Simulation summary

According to DFT-r2SCAN, orthorhombic AlCuRuW (#47) (at 7.5 GPa) has a length of lattice vector a of 2.945 Å, a b lattice parameter of 4.273 Å, a unit cell dimension c of 4.300 Å, a mass density of 11.52 g/cc, a mean nearest-neighbor separation of 2.595 Å and a d_min(Al–first shell) of 2.595 Å.
According to DFT-PBEsol, trigonal Sn3CuAu2 (#164) (+0.75% uniaxial strain along [0001]) has a length of lattice vector a of 4.258 Å, a unit cell dimension c of 16.16 Å, a mass density of 10.65 g/cc, a mean nearest-neighbor separation of 2.711 Å, a d_min(Au–first shell) of 2.609 Å and a longest Au bond length in the first coordination shell of 2.849 Å.
According to DFT-r2SCAN, monoclinic NiCo2PtB4 (#6) has a length of lattice vector a of 3.955 Å, a b lattice parameter of 3.048 Å, a unit cell dimension c of 5.652 Å, a mass density of 10.12 g/cc, a mean nearest-neighbor separation of 1.965 Å and a β (conventional cell) of 91.98 deg.
At the DFT-r2SCAN level, orthorhombic Ag3As (#25) (+2% biaxial strain in the (001) plane) shows a length of lattice vector a of 3.048 Å, a b lattice parameter of 4.787 Å, a unit cell dimension c of 4.969 Å, a mass density of 9.130 g/cc, a mean nearest-neighbor separation of 2.894 Å and a d_min(As–first shell) of 2.888 Å.
According to DFT-PBEsol, baddeleyite-type NbNO (P21/c) has a length of lattice vector a of 4.951 Å, a b lattice parameter of 5.019 Å, a unit cell dimension c of 5.167 Å, a mass density of 6.456 g/cc, a mean nearest-neighbor separation of 2.004 Å and a β (conventional cell) of 99.93 deg. When NbNO (P21/c) is measured, a = 4.97, b = 5.033, c = 5.193 Å (298 K, X-ray diffraction, on the paper's own axes).
At the PBE+D3(BJ) level, trigonal ordered HfS0.25Se1.5Te0.25 (#156) (+1.5% uniaxial strain along [1-100]) shows a length of lattice vector a of 3.749 Å, a unit cell dimension c of 24.45 Å, a mass density of 7.584 g/cc, a mean nearest-neighbor separation of 2.661 Å, a d_min(Se–first shell) of 2.641 Å and a longest Se bond length in the first coordination shell of 2.697 Å.
According to DFT-PBEsol, tetragonal AlRuLa2O6 (#123) (at 3 GPa) has a length of lattice vector a of 3.835 Å, a unit cell dimension c of 7.670 Å, a mass density of 7.386 g/cc, a mean nearest-neighbor separation of 2.051 Å, a d_min(Al–first shell) of 1.843 Å and a longest Al bond length in the first coordination shell of 1.918 Å.
According to DFT-PBE, B2 RuTi (+1.2% biaxial strain in the (111) plane) has a length of lattice vector a of 3.094 Å, a mass density of 8.350 g/cc, a mean nearest-neighbor separation of 2.639 Å, a d_min(Ru–first shell) of 2.639 Å, a longest Ru bond length in the first coordination shell of 2.693 Å and a strain perpendicular to the (111) plane of -1.107 %. Experimentally, unstrained RuTi (Pm-3m) has a = 3.06 Å.
According to DFT-PBE, tetragonal NiPtGeSi (#99) has a length of lattice vector a of 3.370 Å, a unit cell dimension c of 5.000 Å, a mass density of 10.37 g/cc, a mean nearest-neighbor separation of 2.462 Å, a d_min(Ge–first shell) of 2.487 Å and a longest Ge bond length in the first coordination shell of 2.514 Å.
According to DFT-PBEsol, orthorhombic VTiTa2C4 (#47) (-1.6% biaxial strain in the (010) plane) has a length of lattice vector a of 3.026 Å, a b lattice parameter of 4.366 Å, a unit cell dimension c of 6.055 Å, a mass density of 10.56 g/cc, a mean nearest-neighbor separation of 2.134 Å and a d_min(C–first shell) of 2.127 Å.
At the rev-vdW-DF2 level, PbSiSb2 (R3m) (at 2 GPa) shows a length of lattice vector a of 3.716 Å, a unit cell dimension c of 29.27 Å, a mass density of 6.813 g/cc, a mean nearest-neighbor separation of 2.699 Å, a d_min(Pb–first shell) of 3.130 Å and a longest Pb bond length in the first coordination shell of 3.435 Å.
At the DFT-PBE level, monoclinic Nb3Hf3C5 (#8) (-2% biaxial strain in the (100) plane) shows a length of lattice vector a of 5.653 Å, a b lattice parameter of 9.456 Å, a unit cell dimension c of 5.481 Å, a mass density of 10.48 g/cc, a mean nearest-neighbor separation of 2.154 Å and a d_min(Nb–first shell) of 2.104 Å.
According to DFT-PBEsol, orthorhombic HFeSe2 (#58) (+2.4% biaxial strain in the (001) plane) has a length of lattice vector a of 5.326 Å, a b lattice parameter of 5.935 Å, a unit cell dimension c of 3.556 Å, a mass density of 6.346 g/cc, a mean nearest-neighbor separation of 1.883 Å and a d_min(Se–first shell) of 1.719 Å.
At the DFT-PBEsol level, tetragonal ordered In0.8Ga0.2P0.2As0.8 (#119) shows a length of lattice vector a of 4.217 Å, a unit cell dimension c of 29.83 Å, a mass density of 5.384 g/cc and a mean nearest-neighbor separation of 2.564 Å.
According to DFT-PBEsol, Pb2ZrTiO6 (I4/m) (-1.5% biaxial strain in the (001) plane) has a length of lattice vector a of 5.567 Å, a unit cell dimension c of 8.216 Å, a mass density of 8.471 g/cc, a mean nearest-neighbor separation of 2.097 Å, a d_min(Pb–first shell) of 2.604 Å and a longest Pb bond length in the first coordination shell of 3.113 Å.
At the DFT-PBE level, orthorhombic Al3YLa2O9 (#65) shows a length of lattice vector a of 5.347 Å, a b lattice parameter of 16.03 Å, a unit cell dimension c of 3.778 Å, a mass density of 6.069 g/cc, a mean nearest-neighbor separation of 2.037 Å and a d_min(Al–first shell) of 1.881 Å.
At the DFT-PBEsol level, cubic AgOsYLu (#216) shows a length of lattice vector a of 6.826 Å, a mass density of 11.73 g/cc and a mean nearest-neighbor separation of 2.956 Å.
According to DFT-r2SCAN, a two-dimensional crystal of ZnSnSe2 has a length of lattice vector a of 3.997 Å, a mean nearest-neighbor separation of 2.554 Å and a vertical height h between the lowest and highest atoms of 4.891 Å.
At the DFT-PBEsol level, tetragonal AlInScN3 (#107) (+2% uniaxial strain along [110]) shows a length of lattice vector a of 3.177 Å, a unit cell dimension c of 13.06 Å, a mass density of 5.765 g/cc, a mean nearest-neighbor separation of 2.068 Å, a d_min(N–first shell) of 2.021 Å and a longest N bond length in the first coordination shell of 2.406 Å.
According to DFT-PBE, monoclinic ordered Hf0.25Zr0.25Ti0.5Si2 (#8) has a length of lattice vector a of 7.234 Å, a b lattice parameter of 7.245 Å, a unit cell dimension c of 7.317 Å, a mass density of 5.274 g/cc, a mean nearest-neighbor separation of 2.538 Å and a β (conventional cell) of 104.3 deg.
According to DFT-PBE, trigonal ordered In0.625Al0.375N (#156) has a length of lattice vector a of 3.395 Å, a unit cell dimension c of 22.30 Å, a mass density of 5.720 g/cc, a mean nearest-neighbor separation of 2.016 Å, a d_min(N–first shell) of 1.879 Å and a longest N bond length in the first coordination shell of 2.205 Å.
At the DFT-PBE level, monoclinic SnCuInAg (#6) (at 1 GPa) shows a length of lattice vector a of 5.712 Å, a b lattice parameter of 4.225 Å, a unit cell dimension c of 6.893 Å, a mass density of 8.116 g/cc, a mean nearest-neighbor separation of 2.707 Å and a d_min(Sn–first shell) of 2.606 Å.
At the DFT-PBEsol level, zinc blende ZnS shows a length of lattice vector a of 5.356 Å, a mass density of 4.211 g/cc, a mean nearest-neighbor separation of 2.319 Å, a d_min(Zn–first shell) of 2.319 Å and a longest Zn bond length in the first coordination shell of 2.319 Å. Measurements on ZnS (F-43m) find a = 5.42 Å (β) and a density of 4.1 g/cm³ (sphalerite).
According to DFT-PBEsol, orthorhombic ordered Hf0.4Zr0.4Ti0.2N (#71) (-2% biaxial strain in the (010) plane) has a length of lattice vector a of 3.098 Å, a b lattice parameter of 4.514 Å, a unit cell dimension c of 15.50 Å, a mass density of 10.07 g/cc, a mean nearest-neighbor separation of 2.173 Å and a d_min(Ti–first shell) of 2.148 Å.